Computed values

Compound; Space group; Case; Method; Remark; Result; observed
ordered Sc0.25Al0.75N; Amm2, No. 38; -; r²SCAN; -; static permittivity 9.4; Sc0.25Al0.75N (wurtzite, P63mc): static permittivity = 12.5 (film, along c, impedance spectroscopy)
ordered ZnSn0.5Ge0.5As2; I-4, No. 82; -; TASK; -; calculated excess of the least direct gap over the band gap in TASK 0.00 eV; -
zircon-type LuVO4; -; -; an optimally tuned hybrid (PBE-based, with a spin-orbit correction); -; calculated excess of the least direct gap over the band gap, by the optimally tuned hybrid 0.00 eV; -
CaHoFe2O6; Pmn2_1, No. 31; -; r²SCAN; -; bulk modulus 176 GPa; -
W2GeAs3; P-4m2, No. 115; -; r²SCAN; -; "density 10.90 g/cm³; energy above competing phases 418 meV/atom; cohesive energy 4.40 eV/atom; states at Fermi level 0.53 per eV per atom"; -
Sc3Bi2Te; P6_3/mmc, No. 194; -; r²SCAN+rVV10; -; bulk modulus 67 GPa; -
LuNi4P2; P4_2/mnm, No. 136; -; r²SCAN; -; "shear modulus 84 GPa; Young's modulus 220 GPa"; -
Ga3O3N; R-3m, No. 166; -; r²SCAN; -; "density 6.28 g/cm³; energy above competing phases 49 meV/atom; cohesive energy 4.75 eV/atom"; -
La2SeF4; R-3m, No. 166; -; HSE06; -; lattice thermal conductivity in its best direction at 300 K by the Boltzmann equation in HSE06 2.47 W/(m K); -
LaCuSi; P6_3/mmc, No. 194; -; r²SCAN+rVV10; -; volume 21.3 Å³ per atom; volume = 21.41 Å³/atom (diffraction)
Ca2CuSb2O8; C2/m; -; Boltzmann equation in r²SCAN+U; without scattering by spins; "ratio of the best direction's lattice thermal conductivity to the worst's at 300 K by the Boltzmann equation in r2SCAN+U 2.00; lattice thermal conductivity in its worst direction at 300 K by the Boltzmann equation in r2SCAN+U 6.35 W/(m K); mean lattice thermal conductivity in r2SCAN+U at 300 K 9.22 W/(m K)"; -
AlSiCN; Pmn2_1, No. 31; -; r²SCAN; -; lattice thermal conductivity in its best direction at 300 K by the Boltzmann equation in r2SCAN 295.01 W/(m K); -
Sr2OTe; P4/nmm; -; r²SCAN; -; calculated band gap 1.24 eV; -
ordered CuGa0.5Al0.5SeS; C2, No. 5; -; r²SCAN's bands fitted to HSE06's (with spin-orbit coupling); -; band gap of the bands used, in HSE06 with spin-orbit coupling 2.17 eV; -
FeZrCl6; P-31c; -; r²SCAN+U+rVV10; -; "density 2.98 g/cm³; energy above competing phases -5 meV/atom"; -
Ca2RhZn6; R-3m, No. 166; -; r²SCAN; -; volume 17.7 Å³ per atom; -
pseudowollastonite-type SrGeO3; C2/c, No. 15; -; r²SCAN+rVV10; -; energy of formation -2.56 eV per atom; -
NiCu2Zn; P4/mmm; -; r²SCAN; -; "product of λ and the phonons' mean square energy in r2SCAN, with any correction for spin-orbit coupling 47 meV²; logarithmic mean energy of the phonons that couple 18.0 meV"; -
Zn3Ta2O8; C2/c; -; r²SCAN0; -; energy of formation -2.50 eV per atom; -
LaAg2Al3; P6/mmm, No. 191; -; r²SCAN; -; net moment 0.00 μB per atom; -
Y3Pd5; Cmcm, No. 63; -; r²SCAN; -; "plasma energy in r2SCAN 3.43 eV; resistivity at 300 K of a square wire 8 nm wide in r2SCAN 40.4 μΩ cm; phonon-limited resistivity at 77 K by Ziman's formula in r2SCAN 4.40 μΩ cm; Drude lifetime of the electrons at 300 K in r2SCAN 19.3 fs; rise of the phonon-limited resistivity with temperature at 300 K in r2SCAN 0.346 % per K; ratio of the highest to the lowest resistivity by direction 1.48"; -
NiWO4; P2/c; (010) surface; r²SCAN; -; surface energy 0.78 J/m²; -
(0001) GdHfB4 surface; P6/mmm, No. 191; -; r²SCAN; -; surface energy 2.45 J/m²; -
(001) Y4O4S3 surface; Amm2, No. 38; -; r²SCAN+rVV10; -; surface energy 1.21 J/m²; -